Computed values

With r²SCAN+SOC, we obtain for tetragonal BeCdGe₂As₄ in I-4 an atomic volume of 22.4 Å³ per atom.
With PET-MAD-S 1.6 (machine-learned potential), we obtain for hexagonal Ta₂As in P-62m an atomic volume of 16.6 Å³ per atom.
With PET-MAD-S 1.6 (machine-learned potential), we obtain for hexagonal TiS (titanium monosulphide) in P6₃/mmc (uniaxial [1-100] strain of -2.4%) a lowest zone-centre optic mode frequency (negative when imaginary) of 220.4 1/cm.
Calculations on rhombohedral Y₂SnS in R-3m with DFT (PBEsol) yield an atomic volume of 23.9 Å³ per atom.
Calculations on tetragonal Sr₂Zn in I4/mcm with PET-MAD-S 1.6 (machine-learned potential) yield an atomic volume of 38.9 Å³ per atom.
With PBEsol+SOC, we obtain for tetragonal CuMnAs in P4/nmm (-3% biaxial strain parallel to (001)) (remark: not the ground state) a DOS within ~0.2 eV of EF of 0.672 states/eV per atom, a highest spin moment of any atom of 2.424 μ_B and a largest orbital moment magnitude on any atom of 0.013 μ_B. In experiments on CuMnAs (tetragonal Cu2Sb type, P4/nmm), the ordered moment is 3.6 μB (film, for Mn, 300 K, neutron diffraction).
Calculations on cubic W₃Ti in Pm-3n with DFT (PBEsol) (remark: without LO-TO splitting) yield a highest optical phonon frequency at Γ of 289 1/cm.
Calculations on trigonal WMoS₃Se in P3m1 (uniaxial [0001] strain of +1.2%) with r²SCAN+D3(BJ) yield an E_strain of 0.294 meV/atom and a tension-positive uniaxial stress of 0.592 GPa.
With DFT (PBEsol), we obtain for Ga4B2N4AsP in Cm a lowest zone-centre optic mode frequency (negative when imaginary) of 125.5 1/cm.
Calculations on SrNiGaGe2 in I4mm with r²SCAN+rVV10 yield a DOS within ~0.2 eV of EF of 0.306 states/eV per atom.
With HSE06 hybrid DFT, we obtain for orthorhombic AlB₂N₃ in Imm2 (P = 20 GPa) a calculated band gap of 4.48 eV.
With HSE12s+SOC, we obtain for IrCu2Al4 in Cmmm a DOS within ~0.2 eV of EF of 0.207 states/eV per atom.